Simulation summary

Calculations on MoVS3Te [P3m1, #156] with PBEsol+DMFT yield a computed VBM–CBM gap of 0.0 eV.
Calculations on V2AuCu [P4/mmm] with vdW-DF-cx yield a computed VBM–CBM gap of 0.0 eV.
With B3LYP, we obtain for Sr2Sn3O8 [C2/m] a computed VBM–CBM gap of 4.2 eV.
Calculations on Cd2Zn5O7 [R3m, #160] (in the Mg2Zn5O7 lattice) with HISS yield a computed VBM–CBM gap of 1.9 eV.
Calculations on CaSWO6 [P3] with DD-r²SCANH yield a computed VBM–CBM gap of 5.7 eV.
Calculations on GaTaSe4 [P2/c, #13] (in the InTaSe4 lattice) with HSEsol yield a computed VBM–CBM gap of 0.5 eV.
Calculations on SrSn4Se5 [Immm, #71] (under uniaxial strain of -2% in the [010] direction) with HISS yield a computed VBM–CBM gap of 0.5 eV.
Calculations on CaNbNO2 [I4cm, #108] with HSE06 yield a computed VBM–CBM gap of 2.8 eV. Measurements on CaNbNO2 (alloy, Pnma) find a band gap of 2.0 eV.
With LDA, we obtain for Li2AgInCl6 [R3] a computed VBM–CBM gap of 2.0 eV.
With HSE12+SOC, we obtain for Li2YO6I [R-3, #148] (at 12 gigapascals) a computed VBM–CBM gap of 6.0 eV.
Calculations on Pb2TiNbO6 [P4/mmm] (+1% biaxial strain in the (001) plane) with HISS yield a computed VBM–CBM gap of 0.0 eV.
With HSE06, we obtain for ScZr3N4 [Cmmm, #65] a computed VBM–CBM gap of 0.0 eV.
Calculations on CuAl7 [Fmmm] (on the lattice of AgAl7) with HSE06 yield a computed VBM–CBM gap of 0.0 eV.
Calculations on CdZn4Se5 [R3m] with LMBJ yield a computed VBM–CBM gap of 2.3 eV. As measured, Cd0.2Zn0.8Se (alloy, zincblende, F-43m) has a band gap of 2.37 eV (film, 300 K, spectroscopic ellipsometry).
Calculations on rock-salt hafnium nitride [Fm-3m, #225] (shear strain of +3.6% between the [110] and [001] directions) with HSE06 yield a computed VBM–CBM gap of 0.0 eV. In the lab, unstrained HfN (Fm-3m) shows a band gap of 0 eV (a metal, no gap).
Calculations on hexagonal potassium arsenide with r²SCAN yield a computed VBM–CBM gap of 0.5 eV.
Calculations on MgPdAgIn [F-43m, #216] with HSE06 yield a computed VBM–CBM gap of 0.0 eV.
Calculations on CaPb2SnTe4 [P4/mmm, #123] (-2.4% isotropic strain within the (001) plane) with rMGGAC (remark: doubtful: the run may have ended in a false, metastable or unconverged electronic or spin state) yield a computed VBM–CBM gap of 0.9 eV.
Calculations on zinc-blende SiGe [F-43m] (at 6 GPa) with HSE06 yield a computed VBM–CBM gap of 1.0 eV. When Si0.5Ge0.5 (alloy, amorphous) is measured, the optical gap is 1.43 eV (film, hydrogenated a-Si,Ge:H, about 50 at.% Ge, magnetron sputtered, Tauc plot).
Calculations on Pb2HfZrO6 [R3, #146] with r²SCAN yield a computed VBM–CBM gap of 3.4 eV.
Calculations on AlBiO3 [C2/m] with PBEsol yield a computed VBM–CBM gap of 2.4 eV.
Calculations on ordered Cd0.25Hg0.75S [P-43m, #215] with HSE06 yield a computed VBM–CBM gap of 0.7 eV.
Calculations on La2NiZn [Amm2, #38] (-1.5% isotropic strain within the (001) plane) with PBEsol yield a computed VBM–CBM gap of 0.0 eV.
With HSE06, we obtain for SrPtSb [P-6m2, #187] a computed VBM–CBM gap of 0.0 eV.
With r²SCAN+rVV10, we obtain for Hf2HgI2Br2 [C2/m, #12] (in the Ti2HgI2Br2 lattice) a computed VBM–CBM gap of 0.8 eV.
Calculations on K2CaCl4 [C2/m, #12] (+1% isotropic strain within the (010) plane) with HSEsol yield a computed VBM–CBM gap of 6.3 eV.
With B3LYP, we obtain for TlNaCdO2 [C2/m, #12] a computed VBM–CBM gap of 2.2 eV.
With LDA, we obtain for HgCdC4N4S4 [I-4, #82] (under uniaxial strain of -3% in the [100] direction) a computed VBM–CBM gap of 2.4 eV. In experiments on unstrained HgCdC4N4S4 (I-4), the band gap is 3.27 eV.
Calculations on 1T-tantalum disulfide (+2.4% biaxial (0001) strain at constant perpendicular cell length) with r²SCAN+D3(BJ) yield a computed VBM–CBM gap of 0.0 eV.
With HSE06, we obtain for B4NAs2Sb [I-42m, #121] (at 0.5 gigapascals) a computed VBM–CBM gap of 1.9 eV.
With r²SCAN+SOC, we obtain for LiSi2Sb3 [Imm2, #44] a computed VBM–CBM gap of 0.0 eV.
With r²SCAN, we obtain for SnCd4Se5 [I-4] a computed VBM–CBM gap of 1.5 eV.